Computed values

[PBE+D3] antimony selenide [Pnma], 2D sheet, N = 2 layers: theoretical Eg^dir = 0.834 eV [measured: bulk Sb2Se3 (orthorhombic, Pnma): smallest direct gap = 1.17 eV (298 K)]
[GGA-PBE] ordered Ge0.5Sn0.5O2 [Cmmm] (remark: doubtful): low-frequency dielectric constant = 14.6
[LDA] YB4 [P4/mbm], (100) surface, 3.5 Å film: vacuum work function = 3.81 eV [measured: YB4 (phase not stated): work function = 3.2 eV (1530 to 1890 K, Richardson value, powder cathode on Ta after conditioning, thermionic emission)]
[GGA-PBE] D03 Fe3Co [Fm-3m]: net magnetization = 2.32 μ_B/atom [measured: Fe0.75Co0.25 (alloy, Im-3m): saturation moment per atom = 2.45 μB (magnetization)]
[PBE+D3(BJ)] Sn2Pt2SSe7 [P3m1]: unit-cell edge length a = 3.777 Å, unit-cell edge length c = 21.54 Å
[non-SCC DFTB (tight binding)] stishovite (SiO2) [P42/mnm], (110) surface, 12.0 Å film: surface energy = 0.66 J/m^2 [measured: SiO2 (amorphous): mean surface energy = 0.26 J/m² (296 K, total surface energy (enthalpy), heat of solution)]
[GGA-PBEsol] Mg3S2Se [I-4m2], point defect O_i^{0}, 30-atom host supercell: maximum host-atom displacement = 0.730 Å
[HSE] W3MoS6Se2 [Cm]: theoretical E_gap = 1.41 eV
[r²SCAN] TaNbP2 [Pc], (010) surface, 4.7 Å film: surface energy = 2.11 J/m^2
[r²SCAN] TaCrMoC3 [P3m1], vanadium on the Ta site, 25% V doping, +1% biaxial strain in the (0001) plane: D(E) averaged from about 0.4 eV below to about 0.4 eV above EF = 0.400 states/eV per atom, spin polarization around the Fermi energy = 23.88 %, net spin magnetic moment per cell = 9.09 μ_B, highest spin moment of any atom = 2.041 μ_B
[LDA (VWN)] (110)-oriented ordered Hf0.5Zr0.5N surface [P4/mmm], 6.9 Å slab: D(E) averaged from about 0.2 eV below to about 0.2 eV above EF = 0.366 states/eV per atom
[GGA-PBE] SnGeSiN4 [Pm], point defect Al_Sn (site 1 of 2), 1-in-4 replacement: unit-cell edge length a = 7.995 Å, cell length b = 3.122 Å, unit-cell edge length c = 8.229 Å, average bond length at the dopant site (4 nearest neighbors) = 1.869 Å, relative change in volume per atom = -1.732 %
[LDA] half-Heusler ScNiSb [F-43m], point defect Ag_Ni, Ag doping level: 12.5%: theoretical largest energy gap near the Fermi level = 0.222 eV, theoretical ε(lowest unoccupied) − ε(highest occupied) = 0.000 eV [measured: undoped ScNiSb (F-43m): band gap = 0.38 eV (Arrhenius fit of resistivity)]
[GGA-PBE] Li2MnCoAs2 [P-4m2] (remark: doubtful): D(E) averaged from about 0.4 eV below to about 0.4 eV above EF = 0.556 states/eV per atom, spin polarization around the Fermi energy = -4.02 %, highest spin moment of any atom = 2.380 μ_B
[r2SCAN+D3(BJ)] β-lanthanum: D(E) averaged from about 0.2 eV below to about 0.2 eV above EF = 1.782 states/eV per atom, average band velocity magnitude at EF = 4.238 10⁵ m/s
[MACE-MPA-0 (machine-learned potential)] chalcopyrite silver aluminum sulfide, point defect Cu_Ag, 1-in-8 replacement: substitution energy E_sub = 0.05 eV
[PBE+D3(BJ)] gallium(II) sulfide [R-3m], 2D sheet, 1L: ⟨dNN⟩ = 2.360 Å, separation of the outermost nuclei along the surface normal = 4.656 Å, unit-cell edge length a = 3.616 Å
[GGA-PBEsol] Sc3InGa2N6 [Cm]: electron band mass = 0.45 m_0
[LDA] ordered Zr0.5Ti0.5Cl3 [P-31m] (remark: doubtful: it includes the strain energy of another functional's geometry): ΔEf = -1.96 eV atom⁻¹
[LDA] Al4Ga2Se3S3, 2D sheet (remark: doubtful: it includes the strain energy of another functional's geometry): enthalpy of mixing from the two-dimensional end members Ga2SeS and Al2SeS of the same structure type = -0.258 meV atom⁻¹
[MACE-MPA-0+D3(BJ) (machine-learned potential)] YIn2GaN4 [Cm], point defect V_Ga^{0}, pure-element reservoirs, 32-atom supercell: formation enthalpy = 4.75 eV
[GGA-PBEsol] (001)-oriented HfVSe4 surface [P2_1/c], 11.9 Å slab: theoretical E_gap = 0.00 eV
[PET-MAD-S 1.6 (machine-learned potential)] (001)-oriented PtCuAl2 surface [P2_1], 14.5 Å slab: surface energy = 1.43 J/m^2
[LDA] arsenic nitride [Cmc2_1], 2D sheet, N = 2 layers: theoretical Eg^dir = 1.765 eV